AlB2-type NbB2: theory against experiment

Debye temperature
- calculated, GGA-PBEsol: 885.2 K
- calculated, MACE-MPA-0 (machine-learned potential): 843.1 K
- calculated, PET-MAD-S 1.6 (machine-learned potential): 759.4 K
- calculated, PET-OMAD-S (machine-learned potential): 810.2 K
- calculated, r²SCAN: 870 K
- calculated, BEEF-vdW: 863.4 K
- calculated, CHGNet 0.3.0 (machine-learned potential): 438.1 K
- calculated, r2SCAN+rVV10: 857.3 K
- calculated, PET-OMat-S (machine-learned potential): 853 K
- calculated, HSE: 883.7 K
- calculated, optB88-vdW: 836 K
- calculated, GGA-PBE: 859.4 K
- calculated, rev-vdW-DF2: 847.8 K
- calculated, DFT-LDA: 901.8 K
- expt.: 617 K (calorimetric, low-temperature heat capacity)
- expt.: 846 K (polycrystal, calorimetric, low-temperature specific heat)

Resistivity at 300 K
- calculated, GGA-PBEsol: 8.55 μΩ cm
- calculated, r²SCAN: 9.847 μΩ cm
- calculated, phonons alone in r2SCAN, at 300 K: 9.95 μΩ cm
- expt.: 32 μΩ cm (hexagonal)
- expt.: 12 μΩ cm (298 K, probably sintered sample)

Superconducting temperature
- calculated, r2SCAN, by McMillan's formula: 14 K
- calculated, r2SCAN, by Allen and Dynes formula: 14 K
- calculated, isotropic Eliashberg theory in PBEsol: 8.6 K
- calculated, isotropic Eliashberg theory in r2SCAN: 12.4 K
- calculated, anisotropic Eliashberg theory in PBEsol: 9.2 K
- calculated, anisotropic Eliashberg theory in r2SCAN: 13.1 K
- calculated, r²SCAN: 12 K
- expt.: 0.62 K (conflicting reports)
- expt.: 0.6 K (AlB2 type)
- expt.: 5.2 K (AlB2 type)